Simulation summary

crystal & space group & system & expt. & theory & remark & result \\
\hline
trigonal TiSiC2 & P3m1 & - & - & LDA & doubtful: it includes the strain energy of another functional's geometry & formation energy -0.12 eV/atom \\
rhombohedral NaInF4 & R-3m & - & - & SevenNet-0 (machine-learned potential) & - & formation energy -2.57 eV/atom \\
tetragonal ThRu2Ge2 & I4/mmm & - & - & PBEsol & - & volume 17.8 Å³/atom \\
cubic ordered Ga0.25Al0.75N & P-43m & +1.6% biaxial strain in the (001) plane & - & PBE+D3 & - & hole mass (harmonic mean over directions) 0.618 m_e \\
tetragonal ordered Ba0.5Sr0.5TiO3 & P4/mmm & at 1.5 GPa & - & PBEsol+U & - & volume 12.3 Å³/atom \\
hexagonal ordered Ge0.75Si0.25 & P-6m2 & -3% uniaxial strain along [0001] & - & r2SCAN & - & calculated smallest direct gap 0.210 eV \\
1T-HfSe2 & - & +1.5% biaxial strain in the (0001) plane & - & PBE+D3(BJ) & - & volume 24.8 Å³/atom \\
GeS & - & sheet, +1.5% uniaxial strain along a shortest lattice vector & - & PBE & without LO-TO splitting & highest zone-center phonon frequency 331 cm-1 \\
rhombohedral BiFeO3 & - & at 2 GPa & BiFeO3 (R3c): ordered moment 3.9 μB (for Fe, give or take 0.2, including the spin that spreads onto neighbouring oxygen, at 5 K, by inelastic neutron scattering, on a single crystal) & PBEsol+U & - & largest spin moment on one atom 4.267 μB \\
cubic SnO2 & Pa-3 & - & SnO2 (P42/mnm): Debye temperature 570 K; SnO2 (rutile, P42/mnm): longitudinal speed of sound 6.91 km/s (polycrystal), transverse speed of sound 3.818 km/s (298 K, Hill average from single-crystal constants, ultrasonic pulse) & PET-OMAD-S (machine-learned potential) & - & longitudinal speed of sound in a polycrystal 6.710 km/s; transverse speed of sound in a polycrystal 3.673 km/s; elastic Debye temperature 546.3 K \\
rhombohedral ordered Ba0.5Sr0.5O & R-3m & -4.5% biaxial strain in the (0001) plane & - & WC & - & mean electron effective mass 0.51 m_e \\
CaCdSn6S8 & P-42m & - & - & r2SCAN & doubtful & hole mass (harmonic mean over directions) 0.594 m_e \\
ZnO & - & 2D slab, +3% biaxial strain in its plane & - & PBEsol & - & energy relative to the unstrained cell 35.20 meV/atom; mean in-plane stress, positive in tension 4.761 N/m \\
monoclinic ordered In0.5Ga0.5Sb0.5As0.5 & Cm & - & - & PBEsol & - & volume 28.5 Å³/atom \\
monoclinic Cd3In2GeO8 & Cm & - & - & PBEsol & - & lattice constant a 18.09 Å; lattice constant b 3.372 Å; lattice constant c 6.230 Å; density 6.753 g/cm³; mean distance to the nearest neighbour 2.039 Å; β of the conventional cell 96.64 ° \\
cubic YAl3N4 & Pm-3m & - & - & PBEsol & - & volume 10.3 Å³/atom \\
tetragonal NaReO4 & I41/amd & - & - & PBEsol & - & hole mass (harmonic mean over directions) 2.845 m_e; elastic constant C11 39.59 GPa; elastic constant C12 8.29 GPa; elastic constant C13 30.57 GPa; elastic constant C33 46.70 GPa \\
rhombohedral ordered LiTa0.5Nb0.5O3 & R-3 & - & - & PBE & - & bulk modulus 143 GPa \\
hexagonal Pd2Ge & P63/mmc & at 2.5 GPa & - & PET-OMat-S (machine-learned potential) & - & volume 15.1 Å³/atom \\
monoclinic Mn4Ir3RhSi4 & Pm & -2.4% uniaxial strain along [010] & - & PET-OMat-S (machine-learned potential) & - & energy relative to the unstrained cell 4.674 meV/atom; uniaxial stress, positive in tension -4.236 GPa \\
hexagonal CoSi & P63/mmc & - & - & GFN1-xTB (tight binding) & - & volume 15.7 Å³/atom \\
TiVO4 & Cmmm & - & - & vdW-DF2 & - & volume 10.9 Å³/atom \\
CsCl-type DyZn & - & - & - & PBE & - & calculated band gap 0.00 eV \\
TaMoSe4 & P-6m2 & -0.75% biaxial strain in the (0001) plane & - & PBE+D3(BJ) & - & lattice constant a 3.328 Å; lattice constant c 12.69 Å; density 8.087 g/cm³; mean distance to the nearest neighbour 2.557 Å; shortest distance from Ta to its first shell of neighbours 2.577 Å; longest distance from Ta to its first shell of neighbours 2.577 Å \\
trigonal Cr2NiO3 & P-3m1 & - & - & r2SCAN & - & net magnetic moment 0.00 μB/atom \\
cubic AlSb & - & +0.5% uniaxial strain along [111] & unstrained AlSb (zincblende, F-43m): band gap 1.6 eV (0 K) & GW (G₀W₀@PBE) & doubtful: the k-points may have missed a band edge, or a crossing of bands & calculated band gap 1.69 eV \\
filled skutterudite EuOs4P12 & - & - & a = 8.079 Å (filled skutterudite) & PBE+U & - & lattice constant a 8.134 Å \\
orthorhombic Ga2B3P5 & Imm2 & - & - & PBEsol & - & density 3.729 g/cm³; mean distance to the nearest neighbour 2.051 Å; lattice constant a 3.415 Å; lattice constant b 17.15 Å; lattice constant c 4.970 Å; mean distance from the B site to its 4 nearest neighbours 2.013 Å \\
trigonal Ga5InN6 & P3m1 & -1% biaxial strain in the (0001) plane & - & r2SCAN+rVV10 & - & hole mass (harmonic mean over directions) 0.603 m_e; energy relative to the unstrained cell 3.038 meV/atom; mean in-plane stress, positive in tension -4.141 GPa \\
trigonal AgLiClBr & P3m1 & +2% biaxial strain in the (10-10) plane & - & PET-OMAD-S (machine-learned potential) & without LO-TO splitting & highest zone-center phonon frequency 278 cm-1 \\
ZnAuAlO4 & R3m & - & - & MACE-MPA-0 (machine-learned potential) & - & volume 11.8 Å³/atom \\
tetragonal Ba2LaTaO6 & P4/mmm & - & - & SevenNet-l3i5 (machine-learned potential) & - & formation energy -2.87 eV/atom \\